With PBE, we obtain for GaZn3Ni3Sb [Amm2, orthorhombic] (pressure: 8 GPa) a calculated energy gap of 0.00 eV.
Calculations on Sn2CaBaO6 [Pm, monoclinic] with LDA yield a calculated energy gap of 1.34 eV.
Calculations on elpasolite ScLiK2F6 (pressure: 6 GPa) with HSE03 yield a calculated energy gap of 9.11 eV.
Calculations on NiAgSnSb [Pmn21] with r2SCAN yield a calculated energy gap of 0.00 eV.
Experiment gives unstrained GaAs (F-43m) a band gap of 1.43 eV (bulk). With PBE+D3(BJ), we obtain for gallium arsenide ((001) biaxial strain, ε = +1.5%) (remark: doubtful: the gap is so narrow that the bands may be crossed or inverted) a calculated energy gap of 0.09 eV.
With WC, we obtain for MgIn [Pm-3m] a calculated energy gap of 0.00 eV.
With LDA, we obtain for Ti2FeS4 [C2/m, monoclinic] (biaxially strained by +3% in the (001) plane, cell otherwise fixed) a calculated energy gap of 0.00 eV.
Calculations on ZnSbAsO [P4/nmm, tetragonal] (pressure: 12 GPa) with r2SCAN yield a calculated energy gap of 0.00 eV.
Calculations on a sheet of ReVS4 (-2% in-plane biaxial strain) with HSE06 yield a calculated energy gap of 2.04 eV.
Measurements on Bi2Te3 (R-3m) find a band gap of 0.13 eV (tetradymite-type, 300 K). Calculations on rhombohedral Bi2Te3 [R-3m] with HSEsol yield a calculated energy gap of 0.00 eV.
With rSCAN, we obtain for SnMoSe4 [P2/m] a calculated energy gap of 0.00 eV.
With mBJ, we obtain for PZT 50/50 [Pmm2, orthorhombic] (under +4.5% shear between [001] and [100]) a calculated energy gap of 3.11 eV.
Calculations on Ni3Fe5 [C222, orthorhombic] with PBEsol yield a calculated energy gap of 0.00 eV.
When GaTe0.5Se0.5 (alloy, monoclinic, C2/m) is measured, the band gap is 1.8 eV (nanostructure, photoluminescence). Calculations on Ga2TeSe [P3m1, trigonal] (-1.6% uniaxial deformation along [11-20]) with HSE06@PBE yield a calculated energy gap of 0.81 eV.
Measurements on SnS2 (P-3m1) find a band gap of 2.14 eV (300 K, optical absorption). With HSE06, we obtain for 2H-tin disulfide a calculated energy gap of 1.89 eV.
With HSE03, we obtain for a sheet of HfWSe4 a calculated energy gap of 0.00 eV.
Calculations on a sheet of copper tungsten sulfide (+1% in-plane biaxial strain) with HSE06 yield a calculated energy gap of 2.29 eV.
Experiment gives unstrained Ga2PAs (alloy, F-43m) a band gap of 2.0 eV (300 K). With GW (G0W0 from PBE), we obtain for CuAu-ordered Ga2PAs ((001) biaxial strain, ε = +1%) a calculated energy gap of 1.15 eV.
Calculations on cubic perovskite cesium lead fluoride ((001) biaxial strain, ε = +0.75%) with HSE06@PBE yield a calculated energy gap of 4.01 eV.
In experiments on HfO2 (phase not stated), the band gap is 5.8 eV (approximate). With LDA, we obtain for anatase hafnium oxide a calculated energy gap of 4.28 eV.
Calculations on MoHf3N4 [Pmn21, orthorhombic] with PBE yield a calculated energy gap of 0.00 eV.
In the lab, CdZn3O4 (alloy, P63mc) shows a band gap of 2.46 eV (film, near-band-edge luminescence). Calculations on CdZn3O4 [Cm] (at 4 GPa) with r2SCAN yield a calculated energy gap of 0.74 eV.
Calculations on In3P2As [P3m1, trigonal] ((0001) biaxial strain, ε = -0.75%) with HSE06@PBE yield a calculated energy gap of 1.08 eV.
Calculations on Al3In2As5 [C2, monoclinic] ((001) biaxial strain, ε = -1%) with PBE+D3(BJ) yield a calculated energy gap of 0.87 eV.